Computed values

According to r2SCAN, cubic BaTiO3 has a volume of 12.7 Å³/atom. In the lab, BaTiO3 (Pm-3m) shows a volume of 12.86 Å³/atom (diffraction).

According to PET-MAD-S 1.6+D3(BJ) (machine-learned potential), Ga7AlS8 in P3m1 has a volume of 21.4 Å³/atom.

According to PET-OMat-S (machine-learned potential), AlB2-type MgB2 in P6/mmm has a volume of 9.6 Å³/atom. When it is measured, the volume is 9.68 Å³/atom (diffraction).

At the r2SCAN level, GaIn3As4 in P2/m, no. 10 (under 1.5 GPa) shows a volume of 21.8 Å³/atom.

According to SCAN+rVV10, 1T-PtS2 in P-3m1 has a volume of 18.9 Å³/atom. When it is measured, the volume is 18.26 Å³/atom (diffraction).

At the r2SCAN level, Cs2RbKH4 in Cmmm shows a volume of 29.2 Å³/atom.

According to MACE-MPA-0 (machine-learned potential), Mg2Zn3SSe4 in Cm, no. 8 has a volume of 24.3 Å³/atom.

According to r2SCAN, Cd5STe4 in I-4, no. 82 has a volume of 33.0 Å³/atom.

At the r2SCAN+D4 level, RbAgH2I4 in I222 shows a volume of 33.7 Å³/atom.

At the HSE06 level, InAlAsSb in Pmm2 shows a volume of 28.6 Å³/atom.

According to r2SCAN, stannite Cu2CdSnSe4 (+1.5% strain applied along the [001] axis) has a volume of 24.6 Å³/atom. In experiments on unstrained Cu2CdSnSe4 (I-42m), the volume is 24.26 Å³/atom (diffraction).

At the r2SCAN+D4 level, orthorhombic SiS2 (-0.75% strain applied along the [010] axis) shows a volume of 24.4 Å³/atom. Measurements on unstrained SiS2 (Ibam) find a volume of 24.65 Å³/atom (diffraction).

At the vdW-DF-C09 level, MgHgO2 in R-3m, no. 166 (+2.4% strain applied along the [0001] axis) shows a volume of 13.6 Å³/atom.

At the PBEsol level, Ti2WC2 in R3m, no. 160 shows a volume of 11.4 Å³/atom.

According to r2SCAN, CrCo2 in Immm, no. 71 (remark: doubtful) has a volume of 11.1 Å³/atom.

According to LDA, MgCdVO4 in Cm, no. 8 has a volume of 11.9 Å³/atom.

At the PET-OMAD-S+D3(BJ) (machine-learned potential) level, AlZn3GaSe6 in R3m, no. 160 shows a volume of 21.6 Å³/atom.

According to BEEF-vdW, Ra2YAsO6 in Fm-3m, no. 225 has a volume of 14.8 Å³/atom.

According to LDA, NbIr3 in Pm-3m, no. 221 (+2% strain applied along the [110] axis) has a volume of 14.6 Å³/atom. When unstrained NbIr3 (Pm-3m) is measured, the volume is 14.72 Å³/atom (diffraction).

At the HISS level, Sc2ZrTiIn2 in P-3m1, no. 164 shows a volume of 21.8 Å³/atom.

According to rev-vdW-DF2, YAlO2S in P4mm has a volume of 14.6 Å³/atom.

At the r2SCAN level, CoSn2 in I4/mcm, no. 140 shows a volume of 18.0 Å³/atom. Experimentally, it has a volume of 18.42 Å³/atom (diffraction).

According to r2SCAN, SrHfV2O8 in C2/m, no. 12 (+0.75% strain applied along the [001] axis) has a volume of 15.4 Å³/atom.

According to BEEF-vdW, B2 VRu in Pm-3m has a volume of 13.6 Å³/atom. In the lab, it shows a volume of 13.37 Å³/atom (diffraction).